Simulation summary

Within DFT-PBEsol, GaBP2 (#156) (+0.5% biaxial strain parallel to (0001)) is found to have a unit-cell parameter a of 3.509 Å, a unit cell dimension c of 5.907 Å, a calculated density of 3.756 g/cm3, an average nearest-neighbor distance of 2.081 Å, a minimum first-shell distance around B of 1.977 Å and a maximum first-shell bond length around boron of 2.114 Å.
Within DFT-PBE, TbNi12B6 (#166) is found to have a unit-cell parameter a of 9.475 Å and a unit cell dimension c of 7.367 Å.
Within DFT-PBE, Pt7NiGe4Si4 (#6) (+1.5% biaxial strain parallel to (001)) is found to have a unit-cell parameter a of 5.768 Å, a lattice parameter b of 3.696 Å, a unit cell dimension c of 12.01 Å, a calculated density of 11.85 g/cm3, an average nearest-neighbor distance of 2.445 Å and a minimum first-shell distance around Ge of 2.504 Å.
Measurements on Mn2V2O7 (beta, monoclinic, C2/m) find a = 6.713, b = 8.725, c = 4.969 Å (diffraction, on the paper's own axes). Within DFT-r2SCAN, beta-Mn2V2O7 (C2/m) (+2% biaxial strain in the (100) plane) (remark: doubtful) is found to have a unit-cell parameter a of 6.272 Å, a maximum first-shell bond length around manganese of 2.195 Å and a strain perpendicular to the (100) plane of -2.072 %.
In2GaAlN4 (Pm) (-2% uniaxial strain along [001]) was studied in DFT-PBEsol, where its unit-cell parameter a equals 5.493 Å, its lattice parameter b equals 3.356 Å, its unit cell dimension c equals 5.653 Å, its calculated density equals 6.093 g/cm3, its average nearest-neighbor distance equals 1.960 Å and its minimum first-shell distance around Ga equals 1.919 Å.
Within DFT-r2SCAN, Hf5ZrCN5 (#8) (ε_[001] = -1.6%, uniaxial) is found to have a unit-cell parameter a of 16.81 Å, a lattice parameter b of 3.232 Å, a unit cell dimension c of 5.495 Å, a calculated density of 12.56 g/cm3, an average nearest-neighbor distance of 2.243 Å and a minimum first-shell distance around Hf of 2.220 Å.
Within DFT-PBEsol, ScTaO4 (Cmmm) (-2% biaxial strain in the (100) plane) is found to have a unit-cell parameter a of 6.709 Å, a lattice parameter b of 6.715 Å, a unit cell dimension c of 3.050 Å, a calculated density of 7.008 g/cm3, an average nearest-neighbor distance of 1.987 Å and a minimum first-shell distance around Ta of 1.959 Å.
Within DFT-PBE, RbB2C6 (Amm2) (remark: doubtful) is found to have a unit-cell parameter a of 5.779 Å.